Computed values

PBEsol predicts that orthorhombic CaYCu2Ga4(110) surface (Amm2, No. 38) (3.6 Å thick) has a theoretical energy gap of 0.00 eV.
PBEsol gives tetragonal La2Rh2Au(100) surface (P4/mbm, No. 127) (11.1 Å thick) a theoretical energy gap of 0.00 eV.
HSE06 gives tetragonal MgLa2Cu2(101) surface (P4/mbm, No. 127) (3.5 Å thick) a theoretical energy gap of 0.00 eV.
HISS gives orthorhombic TaMoO4(100) surface (Cmmm, No. 65) (3.5 Å thick) a theoretical energy gap of 0.00 eV.
rev-vdW-DF2 predicts that monoclinic HfZrTiS4Se2 (Cm, No. 8) (remark: doubtful: the gap is so narrow that the bands may be crossed or inverted) has a theoretical energy gap of 0.14 eV.
HSEsol gives tetragonal Sc5Sb4S (I4/mmm, No. 139) a theoretical energy gap of 0.00 eV.
HSE06+D3 gives a 2D sheet of rhombohedral stannic sulfide (R-3m, No. 166) (3-layer slab) a theoretical energy gap of 2.45 eV. In experiments on SnS2 (P-3m1), the band gap is 2.27 eV (monolayer).
HSEsol predicts that CuMnO2F2 (Cmmm) has a theoretical energy gap of 0.00 eV.
HISS predicts that orthorhombic Ta2CN(110) surface (Cmc2_1, No. 36) (4.1 Å thick) has a theoretical energy gap of 0.00 eV.
r2SCAN predicts that hexagonal Y3RuAl3Sn2(10-10) surface (P-62m, No. 189) (6.2 Å thick) has a theoretical energy gap of 0.00 eV.
HSE06 gives hexagonal BaSr2Ag6(10-10) surface (P6/mmm, No. 191) (14.2 Å thick) a theoretical energy gap of 0.00 eV.
PBEsol+DMFT gives rhombohedral Pd2AuSn4(10-11) surface (R-3m, No. 166) (11.2 Å thick) a theoretical energy gap of 0.00 eV.
r2SCAN predicts that tetragonal ZrInSn2(110) surface (P4/mmm, No. 123) (8.2 Å thick) has a theoretical energy gap of 0.00 eV.
HSE06 predicts that orthorhombic Hf2ZrN(100) surface (Pnna, No. 52) (11.1 Å thick) has a theoretical energy gap of 0.00 eV.
LDA gives orthorhombic PbCd4Te5(100) surface (Imm2, No. 44) (6.9 Å thick) a theoretical energy gap of 1.12 eV.
HSE12 gives orthorhombic K2TlBr3(001) surface (Immm, No. 71) (7.0 Å thick) a theoretical energy gap of 4.40 eV.
LDA predicts that rhombohedral BeHgS2(11-20) surface (R3m, No. 160) (7.5 Å thick) has a theoretical energy gap of 1.61 eV.
HSE12s gives monoclinic gadolinium scandium oxide (P2_1/m, No. 11) a theoretical energy gap of 5.58 eV.
HSE06 gives the (010) surface of Ni6GaAl5 (Cmmm) (18.3 Å film) a theoretical energy gap of 0.00 eV.
RS-DDH gives Sc2CF2 MXene (P-3m1, No. 164) a theoretical energy gap of 2.11 eV.
HSE06 gives the (010) surface of Ga3Al2NP4 (Cm) (3.7 Å film) a theoretical energy gap of 3.13 eV.
HSE06 gives rhombohedral Ag2ZrCl6 (R-3, No. 148) a theoretical energy gap of 4.11 eV.
HSE06 gives monoclinic YScIn2N4(010) surface (P2_1/m, No. 11) (8.3 Å thick) a theoretical energy gap of 0.86 eV.
MS-PBEl gives the (001) surface of LaPtAl (Pnma) (3.9 Å film) a theoretical energy gap of 0.00 eV.
HSEsol gives Nb4MoNi (P4/mmm) a theoretical energy gap of 0.00 eV.
HISS gives a (010) thin film of Fe2Zr3Si4 (~8 Å thick, indexed on the ordered crystal's axes, outermost Fe replaced by Cu) a theoretical energy gap of 0.00 eV.
HISS gives monoclinic dysprosium orthoniobate (C2/c, No. 15) a theoretical energy gap of 5.90 eV. In the lab, it shows an optical gap of 4.93 eV (from a fit with excitons, not a Tauc plot, at room temperature, by diffuse reflectance, on a powder).
HSE06 predicts that LaSbP2 (Cm) has a theoretical energy gap of 0.00 eV.
HSE06 gives orthorhombic BaO3(010) surface (Aea2, No. 41) (14.3 Å thick) a theoretical energy gap of 4.29 eV.
HSE06 gives a (010) thin film of AlCu (~8 Å thick, indexed on the ordered crystal's axes, outermost Al replaced by Sn) a theoretical energy gap of 0.00 eV.
vdW-DF-cx predicts that monoclinic CsTaSBr4 (C2, No. 5) has a theoretical energy gap of 1.83 eV.
HSE06 gives hexagonal ErH3O3 (P6_3/m, No. 176) (remark: not the ground state) a theoretical energy gap of 5.61 eV.